Pb₃ZrPtSe₇ (space group No. 107) was studied in r²SCAN (remark: doubtful: it includes the strain energy of another functional's geometry), where its E_form equals -0.5 eV/atom. Within Tersoff (force field), ordered Ge₀.₂₅Si₀.₇₅ (space group No. 42) (-1.5% uniaxial deformation along [001], cell otherwise fixed) (remark: without LO-TO splitting) is found to have a highest phonon wavenumber at q = 0 (without LO–TO splitting) of 562 cm⁻¹. Experimentally, Ge0.25Si0.75 (diamond-type random alloy, Fd-3m) has a highest zone-centre phonon of 502 cm⁻¹ (film, 300 K, Raman scattering). ScIn₃O₆ (space group No. 146) was studied in GGA-PBEsol, where its average volume per atom equals 12 Å³/atom. Within PBE0, InAlPAs (space group No. 25) ([100]–[001] shear strain: +4.5%) is found to have a calculated VBM–CBM gap of 2.3 eV. Within PBE+D3(BJ), PtNiO₄ (space group No. 12) ((100) in-plane biaxial strain of -3%, no out-of-plane cell relaxation) is found to have an E_strained − E_unstrained of 27.24 meV atom⁻¹ and an avg. in-plane stress (+ = tension) of -13.25 GPa. Within MEAM (force field), rock-salt aluminum nitride (remark: without LO-TO splitting) is found to have a highest phonon wavenumber at q = 0 (without LO–TO splitting) of 448 cm⁻¹. When AlN (F-43m) is measured, the highest zone-centre phonon is 646 cm⁻¹ (film, infrared spectroscopic ellipsometry). nantokite (cuprous chloride) (-1.5% (110) biaxial strain) was studied in GGA-PBE, where its average volume per atom equals 20 Å³/atom. In the lab, unstrained CuCl (F-43m) shows a volume of 19.90 Å³/atom (diffraction). Within PBE+D3(BJ), ordered InSe₀.₅S₀.₅ (space group No. 187) ((0001) in-plane biaxial strain of +1.6%, no out-of-plane cell relaxation) is found to have an average nearest-neighbor distance ⟨dNN⟩ of 2.609 Å, a minimum distance from In to its nearest neighbors of 2.565 Å and a distance from indium to the furthest atom in its first coordination sphere of 2.802 Å. thortveitite-type In2Ge2O7 (space group C2/m) (at 1.5 GPa) was studied in GGA-PBEsol, where its average volume per atom equals 13 Å³/atom. When In2Ge2O7 (C2/m) at ambient pressure is measured, the volume is 12.54 Å³/atom (diffraction). In₂Ga₂SbP₃ (space group No. 35) ([100]–[010] shear strain: +5.4%) was studied in GGA-PBE, where its average nearest-neighbor distance ⟨dNN⟩ equals 2.502 Å, its minimum distance from P to its nearest neighbors equals 2.438 Å and its distance from phosphorus to the furthest atom in its first coordination sphere equals 2.607 Å. Mg₂Zn₅O₇ (space group No. 160) (-0.5% (101̄0) biaxial strain) was studied in rigid-ion Morse (force field), where its E_strained − E_unstrained equals 0.311 meV atom⁻¹ and its avg. in-plane stress (+ = tension) equals -0.846 GPa. Within DFT-LDA, CdAlTlTe₄ (space group No. 82) is found to have a hole conductivity effective mass (directional harmonic mean) of 0.182 m₀. AuCuCd₂Pb₂ (space group No. 22) (+3% uniaxial deformation along [001], cell otherwise fixed) was studied in GGA-PBE (remark: doubtful), where its σ (uniaxial, tension positive) equals 1.806 GPa. Li₂AuSn (space group No. 216) (-2.4% (111) biaxial strain) was studied in r²SCAN, where its cell length a equals 6.400 Å, its crystallographic density Dx equals 8.358 g/cm^3, its average nearest-neighbor distance ⟨dNN⟩ equals 2.740 Å, its minimum distance from Au to its nearest neighbors equals 2.734 Å, its distance from gold to the furthest atom in its first coordination sphere equals 2.882 Å and its relative change in the (111) interplanar spacing equals 1.274 %. Experiment gives unstrained Li2AuSn (F-43m) a = 6.438 Å (diffraction). ordered W₀.₅Mo₀.₅Te₂ (space group No. 187) was studied in GW (G₀W₀@PBE), where its calculated VBM–CBM gap equals 0.9 eV. Within GGA-PBEsol, LuYAl₂O₆ (space group No. 155) (+1% (101̄0) biaxial strain) (remark: doubtful: the cells may differ in a second way, such as a distortion that only some of them made, so their differences needn't come from the stated change) is found to have an average volume per atom of 10 Å³/atom. Ge2HfSiN4O2 (space group P1) (-1% uniaxial strain along [010]) was studied in GGA-PBE, where its conduction-band effective mass equals 0.44 m₀. Within GGA-PBEsol, NaLi₂F₃ (space group No. 10) (-0.5% (010) biaxial strain) is found to have a cell length a of 5.191 Å, a unit-cell edge length b of 3.010 Å, a cell parameter along the c axis of 7.343 Å, a crystallographic density Dx of 2.717 g/cm^3, an average nearest-neighbor distance ⟨dNN⟩ of 2.080 Å and a minimum distance from Na to its nearest neighbors of 2.152 Å. A free-standing 2D crystal of ordered PtS₀.₅Te₀.₅ (uniaxially strained by +1% along a shortest lattice vector, transverse dimensions unchanged) was studied in PET-OMat-S (machine-learned potential), where its E_strained − E_unstrained equals 0.806 meV atom⁻¹ and its uniaxial stress (tension positive) equals 0.802 N/m. Within r²SCAN+rVV10, PbSnO₂Te (space group No. 107) is found to have a density of states within about 0.2 eV of the Fermi energy of 0.249 states/eV per atom. Within GGA-PBE, K2GeWF12 (space group Cmmm) is found to have an average volume per atom of 18 Å³/atom. Within r²SCAN, NiAgCu₂ (space group No. 3) (+4.5% (001) biaxial strain) is found to have a density of states within about 0.2 eV of the Fermi energy of 0.507 states/eV per atom. Within SevenNet-0+D3(BJ) (machine-learned potential), beta-tin(IV) nitride (space group No. 176) (remark: without LO-TO splitting) is found to have a highest phonon wavenumber at q = 0 (without LO–TO splitting) of 727 cm⁻¹. V₂O₃ (vanadium(III) oxide) (space group No. 62) (keeping the Ti₂O₃ lattice) was studied in TPSS, where its net spin moment equals 0.7 μB/atom. Mn₃SnC (space group No. 221) (+2% (001) biaxial strain) was studied in LAK, where its density of states within about 0.2 eV of the Fermi energy equals 0.531 states/eV per atom, its near-EF spin polarization equals -49.94 % and its maximum local spin moment equals 3.164 μ_B. In experiments on unstrained Mn3SnC (cubic antiperovskite, Pm-3m), the ordered moment is 2.5 μB (for Mn, 6 K, neutron powder diffraction). Pb₂HfTiO₆ (space group No. 160) was studied in r²SCAN, where its calculated VBM–CBM gap equals 2.9 eV. In₄P₂AsSb (space group No. 115) (+1.5% (001) biaxial strain) was studied in PW91, where its E_strained − E_unstrained equals 2.459 meV atom⁻¹ and its avg. in-plane stress (+ = tension) equals 1.040 GPa. BaB₃C₅ (space group No. 38) was studied in SevenNet-l3i5 (machine-learned potential), where its E_form equals 0.0 eV/atom. Within revPBE+D3, Mg₂GeSiN₄ (space group No. 7) (uniaxially strained by +1.5% along [010]) is found to have a hole conductivity effective mass (directional harmonic mean) of 1.661 m₀. ZrTiMo2Si4 (space group Pmm2) was studied in RPBE, where its density of states within about 0.2 eV of the Fermi energy equals 0.633 states/eV per atom. gamma-nickel (NM calculation) was studied in MS2, where its energy with respect to the ferromagnetically initialized state equals 136.8 meV per Ni atom. Sn₃Ge₃Si₆N₁₆ (space group No. 1) was studied in GGA-PBEsol, where its calculated Eg (direct) equals 2.587 eV.